crystal & symmetry & theory & result & expt. \\
\hline
rhombohedral NaFeO$_2$ & No. 155 & DFT-HSE06 & calculated least direct gap 4.10 eV & - \\
K3CuSb2 & P21 & DFT-HSE06 & calculated least direct gap 1.34 eV; calculated band gap with spin-orbit coupling 1.28 eV & - \\
Ba3Sc4O9 & R-3 & DFT-HSE06 & calculated least direct gap 5.37 eV; density 5.33 g/cm³; energy above competing phases -10 meV/atom & - \\
orthorhombic ZnZrO$_3$ & No. 29 & DFT-r2SCAN & calculated least direct gap 1.81 eV & - \\
rhombohedral Cr$_3$Se$_4$ & No. 148 & DFT-HSE06 & calculated least direct gap 1.66 eV; calculated band gap with spin-orbit coupling 1.37 eV & - \\
cubic RbNa$_3$TiS$_4$ & No. 215 & HSEsol & calculated least direct gap 3.98 eV; calculated band gap with spin-orbit coupling 3.79 eV; density 1.89 g/cm³; energy above competing phases 29 meV/atom & - \\
monoclinic Sc$_2$S$_3$ & No. 12 & r2SCAN+rVV10 & calculated least direct gap 1.82 eV & Sc2S3 (Fddd): band gap = 2.78 eV \\
InSbO3 & R-3 & r2SCAN+rVV10 & calculated least direct gap 3.49 eV & - \\
KGa2SbSe2 & P-4m2 & DFT-HSE06 & calculated least direct gap 0.84 eV & - \\
rhombohedral KYSe$_2$ & No. 166 & DFT-HSE06 & calculated least direct gap 3.67 eV & - \\
columbite-type MgNb$_2$O$_6$ & - & DFT-HSE06 & calculated least direct gap 5.20 eV & optical gap = 4.2 eV (single crystal, 15 K, optical absorption edge) \\
monoclinic SrNbVO$_6$ & No. 15 & DFT-r2SCAN & calculated least direct gap 2.36 eV & - \\